Calculated properties

DFT-PBE predicts that HfSiC₂ (space group P6₃mc) has an effective mass of electrons of 0.33 m_e.

PET-OMat-S (machine-learned potential) predicts that YNi₂P₂ (space group I4/mmm) (remark: without LO-TO splitting) has a highest-frequency Γ mode without LO–TO splitting of 388 cm^-1.

DFT-r2SCAN gives Eu₃In₂O₅F₂ (space group I4/mmm) (lattice parameters set to Ba₃In₂O₅F₂ values) a computed VBM–CBM gap of 0.0 eV.

HSE06@PBE gives PF4Cl (space group P4/nmm) a computed VBM–CBM gap of 4.3 eV.

DFT-PBE predicts that YCd4PO4 (space group P4/mmm) has a C33 of 134.7 GPa and a C44 of 29.47 GPa.

HSE06@PBE predicts that a freestanding sheet of AsSbSTe₂ (under an in-plane biaxial strain of -1.5%) (remark: doubtful) has an IP of 5.9 eV.

DFT-PBE gives TiW₂ (space group Cmmm) a length of lattice vector a of 3.173 Å, a b of 13.47 Å, a length of lattice vector c of 4.522 Å, a ρ of 14.28 g cm⁻³, an average nearest-neighbor distance ⟨dNN⟩ of 2.708 Å and a min. Ti–1NN distance of 2.702 Å.

MACE-MPA-0 (machine-learned potential) predicts that IrRuNiAl₃ (space group P3m1) (remark: without LO-TO splitting) has a highest-frequency Γ mode without LO–TO splitting of 323 cm^-1.

DFT-PBEsol gives a freestanding sheet of Al₄Se₃S an IP of 5.9 eV.

DFT (LDA) predicts that a freestanding sheet of TiSnSSe₃ (εxx = +2%, other strain components zero, x ∥ shortest lattice vector) has a uniaxial membrane stress (negative in compression) of 1.153 N/m.

DFT (LDA) predicts that zinc tin nitride (space group P3m1) has an energy relative to the Ima2 phase of -351.0 meV per atom.

DFT-PBEsol predicts that Pb₃ZrTi₂O₉ (space group Pm) has a length of lattice vector a of 5.785 Å, a b of 3.967 Å, a length of lattice vector c of 8.937 Å, a ρ of 8.005 g cm⁻³, an average nearest-neighbor distance ⟨dNN⟩ of 2.023 Å and a conventional-cell β of 105.6 deg.

HSE06@PBE gives Zn3STe2 (space group C222) (-2.4% biaxial strain in the (001) plane) a computed VBM–CBM gap of 2.0 eV.

HSE06@PBE predicts that Li₅SbO₅ (space group C2/m) (-1.5% strain applied along the [001] axis) has a computed minimum direct band gap of 5.173 eV.

MS2 gives rocksalt vanadium nitride (space group Fm3̄m) an atomic volume of 9 Å³/atom. Experiment gives VN (Fm-3m) a volume of 8.77 Å³/atom (diffraction).

PET-OMAD-S+D3(BJ) (machine-learned potential) predicts that In2GaAlS6 (space group R3) (at 2 GPa) has an atomic volume of 19 Å³/atom.